Calculated properties

| compound | symmetry | case | functional | remark | result | measured |
|---|---|---|---|---|---|---|
| Sc₂Zr₂FeRuCo₂ | No. 107 | biaxially strained by +2.4% in the (001) plane | GGA-PBEsol | - | cell volume per atom 15.9 Å3/atom | - |
| Sr₈RuPt₃ | No. 221 | - | HISS | - | calculated band-gap energy 0.00 eV | - |
| KRb₂ScCl₆ | No. 148 | - | GGA-PBEsol | - | formation energy from the elements -2.13 eV atom⁻¹ | - |
| C40 CrSi2 | P6222 | +3% uniaxial strain along [11-20] | GGA-PBEsol | - | cell volume per atom 11.8 Å3/atom | unstrained CrSi2 (P6422): volume 12.02 Å³/atom (diffraction) |
| BeZn₃Te₄ | No. 215 | biaxially strained by +3% in the (001) plane | LDA (VWN) | - | calculated lowest direct bandgap 1.245 eV | - |
| Hf3NbN4 | P-6m2 | - | PBEsol+DMFT | - | largest long-lived d-shell local moment in the paramagnetic state 0.069 μ_B; max. instantaneous d moment 1.579 μ_B; quasiparticle mass enhancement 1.016 | - |
| YTi2N3 | I4/mmm | on the lattice of YZr2N3 | HSE | - | calculated band-gap energy 0.00 eV | - |
| Cd₃Zn₃Se₅Te | No. 156 | - | Stillinger-Weber (force field) | - | incompressibility 60 GPa | - |
| rocksalt MgTe | - | +4.5% (111) biaxial strain, out-of-plane dimension fixed | GGA-PBEsol | - | strain energy 35.30 meV atom⁻¹; average in-plane stress (tensile positive) 4.444 GPa | - |
| SrSe₂ | No. 15 | - | HSE | - | average Se-site bond length (first coordination sphere) 2.413 Å | - |
| ScTi₂Al₄ | No. 139 | - | r²SCAN | - | ρ_calc 3.382 g cm⁻³; nearest-neighbor distance averaged over all atoms 2.704 Å; lattice constant a 6.727 Å; lattice parameter c 5.395 Å; mean bond length between the Sc site and its 4 nearest neighbours 2.871 Å | - |
| Ba2TiPbO6 | Amm2 | - | SevenNet-l3i5 (machine-learned potential) | - | incompressibility 90 GPa | - |
| WO₃ | No. 113 | -2.25% (100) biaxial strain, out-of-plane dimension fixed | TM | doubtful: the cells may differ in a second way, such as a distortion that only some of them made, so their differences needn't come from the stated change | strain energy 8.971 meV atom⁻¹ | - |
| LiScS₂ | No. 141 | - | HSE | - | ρ_calc 2.723 g cm⁻³; nearest-neighbor distance averaged over all atoms 2.562 Å; lattice constant a 5.153 Å; lattice parameter c 10.66 Å; mean bond length between the Sc site and its 6 nearest neighbours 2.571 Å | - |
| VCr₇ | No. 200 | - | HISS | - | cell volume per atom 11.4 Å3/atom | - |
| Ca2NI | P63/mmc | +3% biaxial strain in the (10-10) plane | GGA-PBEsol | - | static relative permittivity 16.8 | - |